Computed values

Q: What does SCAN give for CsCl-type RhMg [Pm-3m]?
A: The cell volume per atom is 14.6 Å³ per atom.
In experiments on it, the volume is 14.88 Å³/atom (diffraction).

Q: What does PBE give for CoO6Zn5 [Cm] (remark: not the ground state)?
A: The cell volume per atom is 12.3 Å³ per atom.

Task: estimate the PET-OMat-S (machine-learned potential) result for Au3Ag2 [P4/mmm].
Answer: cell volume per atom 18.0 Å³ per atom

Q: What does rigid-ion Morse (force field) give for Mg3O4Zn [R-3m] (biaxially strained by -0.75% in the (10-10) plane)?
A: The cell volume per atom is 9.3 Å³ per atom.

Q: What does AM05 give for MoWN2 [Imm2]?
A: The cell volume per atom is 10.0 Å³ per atom.

Task: estimate the PET-OMat-S (machine-learned potential) result for Au4P2PbSb2Si [Amm2].
Answer: cell volume per atom 24.4 Å³ per atom

Task: estimate the PET-OMAD-S (machine-learned potential) result for GeSi [P-6m2].
Answer: cell volume per atom 21.2 Å³ per atom

Task: estimate the PET-OMat-S (machine-learned potential) result for Hf2NbO8Zr [P-4m2] (1.5 GPa).
Answer: cell volume per atom 11.1 Å³ per atom

Task: estimate the EAM (force field) result for FePtPdNi [Pmmm] (-1.2% biaxial strain in the (001) plane).
Answer: cell volume per atom 12.8 Å³ per atom

Task: estimate the PBEsol result for MgCu2-type BaPt2.
Answer: cell volume per atom 20.5 Å³ per atom

Q: What does PET-OMAD-S (machine-learned potential) give for Al3Bi4Ga [P-43m]?
A: The cell volume per atom is 32.0 Å³ per atom.

Q: What does MACE-MPA-0 (machine-learned potential) give for GdSSe [P4/nmm]?
A: The cell volume per atom is 21.8 Å³ per atom.

Q: What does PBE give for CoRh [R-3m] (biaxially strained by +3.6% in the (11-20) plane)?
A: The cell volume per atom is 13.6 Å³ per atom.

Task: estimate the PBEsol result for Al2AsSb [P3m1].
Answer: cell volume per atom 25.9 Å³ per atom

Q: What does PET-MAD-S 1.6 (machine-learned potential) give for Co2PdSi4Ti [Pm] (8 GPa)?
A: The cell volume per atom is 12.2 Å³ per atom.

Q: What does PBE+U give for AgF6MnRb [Imma]?
A: The cell volume per atom is 16.7 Å³ per atom.

Task: estimate the LDA result for Hg2MgSTe2 [Imm2] (+1% uniaxial strain along [100]).
Answer: cell volume per atom 29.4 Å³ per atom

Task: estimate the PBE+D3 result for Cu2O [Pn-3m] (+1.5% uniaxial strain along [111]).
Answer: cell volume per atom 13.2 Å³ per atom
Experiment gives unstrained Cu2O (Pn-3m) a volume of 12.96 Å³/atom (diffraction).

Task: estimate the PBE+U result for CuMnO4Rb3 [Cmcm].
Answer: cell volume per atom 19.7 Å³ per atom

Task: estimate the LDA result for CdMnS2 [Cm] (-1.2% uniaxial strain along [100]).
Answer: cell volume per atom 21.6 Å³ per atom

Task: estimate the PET-MAD-S 1.6 (machine-learned potential) result for CGeSi6 [Cm] (biaxially strained by -2.4% in the (100) plane).
Answer: cell volume per atom 17.4 Å³ per atom

Q: What does PW91 give for AlCu2GaO4 [P-3m1]?
A: The cell volume per atom is 10.9 Å³ per atom.

Q: What does PBEsol give for B2CoHf [I-4m2]?
A: The cell volume per atom is 10.2 Å³ per atom.

Task: estimate the SevenNet-l3i5 (machine-learned potential) result for AlAs3Ga4Sb2 [Cm] (biaxially strained by +0.8% in the (001) plane).
Answer: cell volume per atom 26.3 Å³ per atom